First-principles data

- NaTlCaS2 (space group C2/m): HSE06 theoretical min. direct gap 2.900 eV
- SrCaSn (space group F-43m): GLLB-SC theoretical min. direct gap 1.635 eV
- Al2SSe2 (space group Cm): LDA theoretical min. direct gap 1.271 eV
- ordered W0.75Mo0.25S0.5Se1.5 (space group P3m1): HISS theoretical min. direct gap 1.063 eV
- beta-Si3N4 (space group P63/m), -1% uniaxial strain along [0001]: LDA theoretical min. direct gap 4.499 eV; vs measured: unstrained Si3N4 (cubic spinel, Fd-3m): band gap 4.8 eV (powder, soft X-ray absorption and emission spectroscopy)
- Ga2Se3 (space group Imm2), on the lattice of Ga2S3: HSE06 theoretical min. direct gap 1.919 eV; vs measured: unstrained Ga2Se3 (α, sphalerite, F-43m): smallest direct gap 2.1 eV
- Pb2MgSSe2 (space group Imm2), ε_[100] = +1.5%, uniaxial: TM theoretical min. direct gap 1.199 eV
- Cs2SrI3Cl (space group Immm), on the lattice of Cs2CaI3Cl: PBEsol theoretical min. direct gap 4.111 eV
- LiNbO3-type ZnTiO3 (space group R3c), +1.6% uniaxial strain along [1-100]: TASK theoretical min. direct gap 3.670 eV; vs measured: unstrained ZnTiO3 (R-3): band gap 3.06 eV
- ordered Mg0.5Zn0.5S0.75Se0.25 (space group P3m1), ε_[11-20] = +1%, uniaxial: LDA theoretical min. direct gap 1.791 eV
- ordered SnS1.75Se0.25 (space group Cm): rVV10 theoretical min. direct gap 0.829 eV
- ordered Zn0.25Cd0.75S0.25Se0.5Te0.25 (space group Cm), uniaxially strained by +3% along [010], zero transverse strain: TASK theoretical min. direct gap 1.847 eV